Calculations on Lu₃ZrS₄ (space group Pm3̄m) with DFT-LDA (remark: doubtful) yield an electronic density of states near the Fermi level (within about 0.2 eV) of 0.581 states/eV per atom.
With DFT-LDA, we obtain for CrB-type CaSi (space group Cmcm) an electronic density of states near the Fermi level (within about 0.2 eV) of 0.467 states/eV per atom and an average electron speed at the Fermi level of 3.727 10⁵ m/s.
With DFT (PBEsol), we obtain for iron palladium (space group R3̄m) an electronic density of states near the Fermi level (within about 0.2 eV) of 0.928 states/eV per atom, an average electron speed at the Fermi level of 3.684 10⁵ m/s, a spin polarisation in the vicinity of the Fermi level of -68.73 % and a maximum atom-resolved spin moment of 2.978 μB. Experiment gives FePd (P4/mmm) an ordered moment of 3.01 μB (for Fe, extrapolated from room temperature to 0 K, by neutron diffraction).
With DFT (PBE), we obtain for Nd₂SbO₂ (space group I4/mmm) (ε_biax = +1% in the (110) plane) (remark: doubtful) an electronic density of states near the Fermi level (within about 0.2 eV) of 1.872 states/eV per atom.